GGA-PBE run on Ba2H6CoO6 [P21/c, monoclinic], (010) in-plane biaxial strain of +3.6% finished: total magnetic moment per atom = 0.20 μB per atom
GGA-PBEsol run on bcc iron [Im-3m, cubic], (001) in-plane biaxial strain of -1.5% finished: total magnetic moment per atom = 2.15 μB per atom [lab value: unstrained Fe (bcc, Im-3m): saturation moment per atom = 2.2 μB (0 K)]
r²SCAN run on CoPt2NiAl4 [I4mm, tetragonal] finished: total magnetic moment per atom = 0.12 μB per atom
rev-vdW-DF2 run on Pb2CrN2 [I4/mmm, tetragonal] finished: total magnetic moment per atom = 0.40 μB per atom
GGA-PBEsol run on Ag2NiSn [Fm-3m, cubic], in the Cu2NiSn lattice finished: total magnetic moment per atom = 0.00 μB per atom
GGA-PBEsol run on silver chromium diselenide [R3m, rhombohedral], ferromagnetic (10-10) sheets with alternating magnetization finished: total magnetic moment per atom = 0.00 μB per atom [lab value: AgCrSe2 (hexagonal delafossite-type, polar R3m): saturation moment per atom = 0.7 μB (single crystal, in a saturating field, pulsed-field magnetization)]
LDA (VWN) run on 2H-BaMnO3 [P63/mmc] (remark: not the ground state) finished: total magnetic moment per atom = 0.59 μB per atom
HSE run on RuBiO3 [R-3, rhombohedral] finished: total magnetic moment per atom = 0.20 μB per atom
r²SCAN run on Lu2MnO4 [P4/ncc, tetragonal] finished: total magnetic moment per atom = 0.00 μB per atom
PBE+U run on Cs2CoSiO4 [Cmc21], spins ferromagnetic finished: total magnetic moment per atom = 0.38 μB per atom
RPBE run on VMoSeTe3 [P-3m1, trigonal], in the WMoSeTe3 lattice finished: total magnetic moment per atom = 0.16 μB per atom
GGA-PBE run on iron palladium [P-6m2, hexagonal] finished: total magnetic moment per atom = 1.56 μB per atom [lab value: FePd (alloy, Fm-3m): saturation moment per atom = 1.685 μB (magnetic induction)]
GGA-PBEsol run on Li4CoAuIn2 [R3m, rhombohedral] finished: total magnetic moment per atom = 0.06 μB per atom
GGA-PBEsol run on CeIr3B2 [P6/mmm, hexagonal] finished: total magnetic moment per atom = 0.08 μB per atom
GGA-PBE run on Sr2SbVO6 [Pm] (remark: doubtful: the k-mesh, or the interpolation on it, may be too coarse) finished: total magnetic moment per atom = 0.07 μB per atom
PBE+U run on CsMn4O8 [I4/m, tetragonal] finished: total magnetic moment per atom = 1.00 μB per atom
PBE+U run on CsCoAs3O9 [P1, triclinic] finished: total magnetic moment per atom = 0.21 μB per atom
GGA-PBEsol run on Pb2FeTaO6 [Pmm2], +1% biaxial strain in the (010) plane (remark: not the ground state) finished: total magnetic moment per atom = 0.45 μB per atom
GGA-PBE run on MoNi2Sn [Fm-3m, cubic], (001) in-plane biaxial strain of +1% finished: total magnetic moment per atom = 0.30 μB per atom
rVV10 run on CdNiCl4 [C2/m], -2.4% uniaxial strain along [010] finished: total magnetic moment per atom = 0.33 μB per atom
HSEsol run on HfVS4 [C2/m, monoclinic], ferromagnetic order finished: total magnetic moment per atom = 0.17 μB per atom
r²SCAN run on VCo6PO12 [P1] finished: total magnetic moment per atom = 0.80 μB per atom
GGA-PBE run on Cr2PI [Pmn21, orthorhombic], under uniaxial strain of +1% in the [001] direction finished: total magnetic moment per atom = 0.00 μB per atom
BLYP run on VNb2TaO8 [P2/m], +1% uniaxial strain along [100] (remark: doubtful) finished: total magnetic moment per atom = 0.19 μB per atom
GGA-PBEsol run on Fe2NF [R-3m, rhombohedral] finished: total magnetic moment per atom = 0.72 μB per atom
rev-vdW-DF2 run on Re2S4Cl5 [P1] finished: total magnetic moment per atom = 0.09 μB per atom
PBE+D3(BJ) run on lithium cuprate [Imm2, orthorhombic] finished: total magnetic moment per atom = 0.20 μB per atom [lab value: Li2CuO2 (Immm): saturation moment per atom = 0.198 μB (single crystal, in a saturating field, 1.45 K, pulsed-field magnetization to 60 T)]
r²SCAN run on GdPt3 [Pm-3m, cubic] finished: total magnetic moment per atom = 1.76 μB per atom
GGA-PBE run on VTi2ZrN4 [P2/m, monoclinic], (010) in-plane biaxial strain of +1% finished: total magnetic moment per atom = 0.11 μB per atom
GGA-PBE run on Ba7V2Al11 [P-3m1] finished: total magnetic moment per atom = 0.00 μB per atom
GGA-PBE run on samarium [P63/mmc, hexagonal] finished: total magnetic moment per atom = 6.65 μB per atom
AM05 run on Ca2Mn2N [P4/mmm] finished: total magnetic moment per atom = 0.00 μB per atom